First-principles data

Task: estimate the LAK on r²SCAN geometries result for an In atom (bonded to 5 O at 2.04 to 2.21 Å) in a-InGaZnO4 (cooling rate 3 K/ps) (quenched, defect-free, sample ID 1) (remark: such values missed their lab check, which had only other elements; a learned potential made the glass).
Answer: ¹¹⁵In NQCC (C_Q) -193 MHz

Task: estimate the r²SCAN on r²SCAN+rVV10 geometries result for α-quartz SiO2(10-10) with 7.6 vicinal silanols per nm².
Answer: ε∞,⊥ (thin-slab center, field along the surface normal) 2.4

Task: estimate the transition-state theory on rev-vdW-DF2//r²SCAN+rVV10 result for the reaction [C4H9S]* + ZrCl4 → Cl* + [C4H9S]ZrCl3 at a full inhibitor layer of butanethiol (bound by BuSH → C4H9S* + ½ H2; 5.6 per nm²) on pristine (100) surface of TiN (1.78 nm² slab cell, gas phase at 10 Pa) (remark: not checked against measurements; from a constrained structure, not a true saddle; the reference layer relaxed to a lower form; the top may be a constrained point on the way into the layer; with estimated vibrations).
Answer: Arrhenius activation energy referenced to the adsorbed state at 250 °C 2.93 eV, common logarithm of the forward reaction rate coefficient (per second, from the adsorbed state) at 250 °C -16.1 and log10 of the probability of reaction per gas-surface collision at 250 °C -30.7

Q: What does rev-vdW-DF2 give for the reaction Mo(NH2)F5* + H* → Mo(NH2)F4* + HF* on Mo/N-terminated β-Mo2N(001) (remark: this method missed its lab check)?
A: The activation energy relative to the separately adsorbed reactants is 1.06 eV.

Task: estimate the B2GP-PLYP-D3(BJ)//ωB97X-D3(BJ) result for gaseous HfCl3(SMe) (name: trichloro(methanethiolato)hafnium) (remark: not checked against measurements).
Answer: vertical ionization energy 9.76 eV, IE_ad 9.21 eV, vertical electron affinity (VEA) 0.39 eV, adiabatic electron affinity (AEA) 0.93 eV and VDE (anion) 1.80 eV

Task: estimate the HSE06-D3(BJ)//r²SCAN+rVV10 with a ωB97M-V cluster correction result for the etch step (*Ge)2(*GeBr)GeBr + HBr(g) → (*Ge)2GeBr2 + *GeHBr (HBr breaking the Ge-Ge dimer bond) on Ge(100)-(2×1):Br with one Br per dimer atom (1.28 nm² surface cell) (remark: r2SCAN+rVV10 missed its lab check on barriers).
Answer: E(TS) − E(adsorbed reactants) 2.12 eV, ΔE‡ measured from the separated reactants 1.93 eV, reverse barrier 1.57 eV and overall barrier height (largest energy of any state relative to any preceding state) 2.12 eV

Task: estimate the ωB97M-V without VV10//ωB97X-D3(BJ) result for gaseous InCl(OMe) (name: chloro(methoxo)indium) (remark: not checked against measurements).
Answer: mean static electronic polarizability ⟨α⟩ 11.5 Å3

Q: What does transition-state theory on r²SCAN+rVV10 give for a single Ir adatom on a pseudomorphic Cu bilayer on Ir(111) (remark: not checked against measurements; the adatom is metastable, as it's lower once it enters or rearranges the surface; it's partly embedded in the top layer; the program warned about an electronic state; the added element's arrangement is assumed; the prefactor is assumed, and may be tenfold off; only a scale, as the barrier is under 3 kT)?
A: The kex per path, adatom ↔ surface atom (T = 25 °C) is 1.8e+12 s⁻¹, the kex per path, adatom ↔ surface atom (T = 100 °C) is 2.9e+12 s⁻¹, the kex per path, adatom ↔ surface atom (T = 250 °C) is 5.4e+12 s⁻¹ and the kex per path, adatom ↔ surface atom (T = 400 °C) is 8.1e+12 s⁻¹.

Q: What does rev-vdW-DF2 give for CH3CH2C(O)CHCHC* on Rh(211)?
A: The nearest-neighbour C_ads–Rh_surf distance is 1.94 angstrom, the nearest-neighbour O_ads–Rh_surf distance is 2.13 angstrom, the longest C–C bond in the adsorbed species is 1.52 angstrom and the d(C–O) in the adsorbate is 1.36 angstrom.

Experiment gives B4Ti3 (Immm) a = 3.259, b = 13.73, c = 3.032 Å (powder X-ray diffraction, on the paper's own axes).
Q: What does r2SCAN give for orthorhombic B4Ti3 (space group Immm) (cell setting with a < b < c)?
A: The cell length a is 3.033 angstrom, the lattice parameter b is 3.256 angstrom and the unit-cell edge length c is 13.720 angstrom.

Q: What does r²SCAN-D4/SMD//B3LYP-D4 with no outer waters give for the aqueous conversion of [Zn(C4H2O4)(H2O)5] (octahedral, singlet, ligand bound by 1 carboxyl O) to [Zn(C4H2O4)(H2O)4] (trigonal bipyramidal, singlet, ligand bound by 1 carboxyl O) (balanced by liquid water; ligand, in any protonation state: maleate) (remark: not checked against measurements)?
A: The ΔG⦵ at 25 °C is 13.7 kJ/mol.

Task: estimate the r²SCAN with half a core hole result for an O atom (neighbours In at 2.06 Å (which has 5 O), In at 2.13 Å (5 O), In at 2.21 Å (5 O), In at 2.45 Å (5 O); 2.4 Å from the defect) at an O vacancy (charge +2; the missing O was bonded to 2 In and 2 Ga; nearest metals Ga at 2.2 Å, In at 2.3 Å, In at 2.5 Å, Ga at 2.8 Å and Zn at 3.3 Å) in amorphous InGaZnO_x (In/Ga/Zn molar ratio 4/1/1) (remark: such values missed their lab check; a learned potential made the glass; includes a lasting rearrangement of the glass).
Answer: O K-edge XAS onset shift vs. the same atom in the defect-free structure 0.12 eV and O K-edge absorption centroid shift relative to the same atom without the defect -0.18 eV

Task: estimate the HSE06 on r²SCAN geometries result for an O atom (bonded to 2 In and 1 Zn; 2.96 Å from the defect) at an O vacancy holding two H (charge 0; as two H on metals; the missing O was bonded to 2 In and 2 Zn; nearest metals In at 2.2 Å, In at 2.2 Å, Zn at 2.6 Å, Zn at 3.1 Å and In at 3.7 Å) in amorphous InGaZnO_x (In/Ga/Zn molar ratio 2/1/2) (remark: such values missed their lab check; a learned potential made the glass).
Answer: NQCC C_Q for ¹⁷O 5.95 MHz

Q: What does ωB97M-V//ωB97X-D3(BJ) give for gaseous AlBr3(NHMe2) (name: tribromo(dimethylamine)aluminium)?
A: The E(cation, optimized) − E(cation, neutral geometry) is -0.68 eV.

Q: What does ωB97M-V//ωB97X-D3(BJ) give for gas-phase cleavage of the parent ion GeF4⁺ into the fragment ion GeF3⁺ and atomic F (remark: not checked against measurements; unsure, as CCSD(T) disagrees)?
A: The energy change on dissociation at 0 K is 0.63 eV.

Task: estimate the PBEsol (partly with r²SCAN force constants) + T-matrix and Boltzmann transport result for Hf_{C} in 3C-CSi (space group F-43m) (q = +2, Hf relaxed into a vacancy–Hf_i-like complex, phonon–electron scattering omitted, n_def = 1 × 10^20 cm^-3) (remark: the same calculation in r2SCAN missed its lab check on dopants that give free carriers; the defect's scattering is probably a little low; from a small supercell, whose images affect the defect strongly).
Answer: mean phonon-defect scattering rate τ⁻¹ at a frequency of 2 THz 5.8 ns⁻¹, mean phonon-defect scattering rate τ⁻¹ at a frequency of 3 THz 120 ns⁻¹, mean phonon-defect scattering rate τ⁻¹ at a frequency of 4 THz 680 ns⁻¹, mean phonon-defect scattering rate τ⁻¹ at a frequency of 6 THz 280 ns⁻¹, mean phonon-defect scattering rate τ⁻¹ at a frequency of 8 THz 210 ns⁻¹ and mean phonon-defect scattering rate τ⁻¹ at a frequency of 12 THz 240 ns⁻¹